Sr3CaO4 (Cmmm) by AFQMC on cohesion (against r²SCAN+rVV10) => AFQMC correction to the cohesive energy -0.24 eV per atom
YPd₂Si (Pnma) by GGA-PBE => atomic volume 17.8 Å3/atom
EuCo₂P₂ (I4/mmm) by r2SCAN meta-GGA => atomic volume 15.4 Å3/atom
trigonal HfMo₂O₈ (P3̄m1) by DD-r²SCANH with spin-orbit coupling => Eg^dir − Eg (DD-r2SCANH) 0.08 eV
fergusonite GdNbO₄ by PBEsol, of the electrons alone, at long wavelengths => n 2.269, refractive index anisotropy (Δn) 0.132
K₁₃Fe₄O₁₇ (P1̄) by r²SCAN+U (remark: the magnetic order is undecided) => magnetic moment per atom 0.32 μB/atom
CuCoO(AsO₄) (C2/c) by r2SCAN meta-GGA => maximum altermagnetic spin splitting 0.40 eV, average altermagnetic spin splitting 0.060 eV, energy of the lowest non-altermagnetic order relative to the lowest altermagnetic order 4.7 meV per magnetic atom
Te (Pm-3m) by GGA-PBE => energy above the convex hull of competing phases 44 meV per atom, density of states at the Fermi level 0.60 per eV per atom
LiH₃F₃(PF₆) (R3) by r2SCAN meta-GGA => atomic volume 10.9 Å3/atom
OsBeSi (Pnma) by r2SCAN meta-GGA => atomic volume 11.9 Å3/atom
SrCu₂SiS₄ (I4̄2m) by r²SCAN+rVV10 => crystallographic density Dx 3.97 g/cm3, energy above the convex hull of competing phases 31 meV per atom, cohesive energy 4.46 eV per atom; vs lab value: SrCu2SiS4 (phase not stated): density = 3.825 g/cm³ (X-ray density, trigonal)
Li₃Ni₄O₈ (C2/m) by r²SCAN+U => formation energy from the elements -1.36 eV per atom
Eu2AlS3Br (P21) by r²SCAN+rVV10 => max. atomic moment 6.86 μ_B, net magnetization 0.93 T, magnetic energy difference ΔE = E_other − EFM (lowest-energy other order) 2 meV per magnetic atom
IO₂ (P2₁/c) by diffusion Monte Carlo on cohesion (with LDA's fixed nodes, against r²SCAN+rVV10) => ΔE_coh (DMC − DFT) -0.38 eV per atom
CsMnAs (P4/nmm) by r2SCAN meta-GGA => max. atomic moment 4.11 μ_B, net magnetization 0.00 T, magnetic energy difference ΔE = E_other − EFM (lowest-energy other order) -322 meV per magnetic atom; vs lab value: ordered moment = 4.07 μB (powder, for Mn, 10 K, neutron diffraction)
α-eucryptite (LiAlSiO₄) (R3) by r2SCAN meta-GGA => formation energy from the elements -3.04 eV per atom; vs lab value: LiAlSiO4 (eucryptite): formation enthalpy = -2123.3 kJ/mol (298.15 K)
TlSbO₂ (C2/c) by r²SCAN+rVV10 => atomic volume 19.9 Å3/atom
GdRhBi (P6₃mc) by r2SCAN meta-GGA => magnetic moment per atom 0.00 μB/atom
KP₄N₇ (Pnma) by r2SCAN meta-GGA => atomic volume 11.8 Å3/atom
PdCl₃ (C2) by r2SCAN meta-GGA => r2SCAN high-frequency relative permittivity 10.90
Co₂Fe₂O₇ (C2) by r²SCAN+U => atomic volume 13.3 Å3/atom
LiNdPb₆ (Fm3̄m) by GGA-PBEsol => Hubbard-I promotion energy of an f electron into empty conduction states 5.3 eV
Cr₂CCl₂ (P3̄m1), transition: Néel by r²SCAN+rVV10 fit to orders => mean-field T_N from exchange constants fitted to magnetic orderings 2690 K, Curie–Weiss temperature ΘCW from exchange parameters fitted to magnetic orderings -616 K, spin-wave bandwidth (total-energy mapping method) 606 meV, spin-wave speed c from a spin model fitted to the energies of magnetic orderings 115.2 km/s
LuIr₂B₂ (P4/nmm), spin-unpolarized by r2SCAN meta-GGA => formation energy from the elements -0.68 eV per atom